Calculated properties

According to PET-OMAD-S (machine-learned potential), C15 lanthanum dialuminide has an atomic volume of 22 Å³ per atom.
At the PBEsol level, TiSi3O8 in R-3m (-2.25% biaxial strain in the (11-20) plane) shows an atomic volume of 18 Å³ per atom.
According to PET-OMAD-S (machine-learned potential), C5Si7 in P3m1 (at 3 GPa) has an atomic volume of 11 Å³ per atom.
According to GFN1-xTB (tight binding), WMoS4 in R3m (remark: doubtful: it relaxed to a cell whose proportions differ from the given one's by over 8%) has an atomic volume of 17 Å³ per atom.
At the LAK level, half-Heusler TiNiSi shows an atomic volume of 15 Å³ per atom. Experimentally, TiNiSi (Pnma) has a volume of 13.19 Å³/atom (diffraction).
At the rVV10+U level, YScAl2O6 in I-42m shows an atomic volume of 10 Å³ per atom.
At the PBE level, TeMoO6 in P4/mmm (at 20 GPa) shows an atomic volume of 13 Å³ per atom.
According to PBE, Y2HfGeO7 in Cm has an atomic volume of 13 Å³ per atom.
At the PBE level, AlAsO4 (aluminium arsenate) in I-4 (+0.8% biaxial strain in the (001) plane) shows an atomic volume of 17 Å³ per atom. Experiment gives unstrained AlAsO4 (P3121) a volume of 13.63 Å³/atom (293 K, diffraction).
At the r2SCAN level, trigonal selenium in P3121 shows an atomic volume of 29 Å³ per atom. In experiments on it, the volume is 27.26 Å³/atom (diffraction).
At the r2SCAN level, vacancy-ordered double perovskite cesium hexachlorohafnate shows an atomic volume of 32 Å³ per atom.
At the PBEsol level, AuCuGa4 in Pmn21 shows an atomic volume of 16 Å³ per atom.
At the PET-OMat-S (machine-learned potential) level, Ga5AlN6 in Cm shows an atomic volume of 12 Å³ per atom.
According to CHGNet 0.3.0 (machine-learned potential), BaAgAs in P63/mmc has an atomic volume of 29 Å³ per atom. In experiments on it, the volume is 27.32 Å³/atom (diffraction).
According to PBE, ZrNbO4 in P4/mmm has an atomic volume of 11 Å³ per atom.
According to PBEsol, CaFe2PAs in I4mm has an atomic volume of 15 Å³ per atom.
According to PBEsol, Ni3Ag3Sn2 in Pm has an atomic volume of 17 Å³ per atom.
According to PET-OMat-S (machine-learned potential), CaAl2HfO6 in Imm2 (at 9 GPa) has an atomic volume of 10 Å³ per atom.
At the revPBE+D3(BJ) level, 1T-tin(IV) selenide in P-3m1 (+3% uniaxial strain along [1-100]) shows an atomic volume of 25 Å³ per atom. In experiments on unstrained SnSe2 (P-3m1), the volume is 25.74 Å³/atom (diffraction).
At the SevenNet-l3i5 (machine-learned potential) level, SnGeSe2 in R-3m shows an atomic volume of 25 Å³ per atom.
According to r2SCAN+D4, Cu2AlGaS4 in I-4 (-3% biaxial strain in the (001) plane) has an atomic volume of 18 Å³ per atom.
At the PBE level, ZnTiIr2 in Fm-3m (-0.8% biaxial strain in the (111) plane) shows an atomic volume of 14 Å³ per atom.
At the PBE+D3(BJ) level, Ga4Se3S in P3m1 (-2% biaxial strain in the (0001) plane) shows an atomic volume of 23 Å³ per atom.
According to SevenNet-l3i5 (machine-learned potential), ilmenite-type manganese metastannate (-1.5% biaxial strain in the (0001) plane) has an atomic volume of 12 Å³ per atom. When unstrained MnSnO3 (R-3) is measured, the volume is 12.02 Å³/atom (diffraction).
According to PBE+D3(BJ)-ATM, LiAg3 in P63/mmc has an atomic volume of 16 Å³ per atom.
According to PET-OMat-S (machine-learned potential), Pb5Se3Te2 in C2/m (-1.6% biaxial strain in the (0001) plane) has an atomic volume of 32 Å³ per atom.
At the LDA level, zinc blende ZnSe in F-43m shows an atomic volume of 22 Å³ per atom. When it is measured, the volume is 22.76 Å³/atom (diffraction).
According to r2SCAN, Sr2InPO6 in P4/mmm has an atomic volume of 12 Å³ per atom.
At the rev-vdW-DF2 level, Ge4SSe3 in Pm shows an atomic volume of 23 Å³ per atom.
According to PBEsol, SiGe in Cm (-1.5% uniaxial strain along [100]) has an atomic volume of 22 Å³ per atom.
According to MACE-MPA-0 (machine-learned potential), Fe7Pt8Ni in Cmmm has an atomic volume of 14 Å³ per atom.
According to PET-OMAD-S (machine-learned potential), BaCaTi2O6 in P4/mmm (-1% uniaxial strain along [110]) has an atomic volume of 12 Å³ per atom.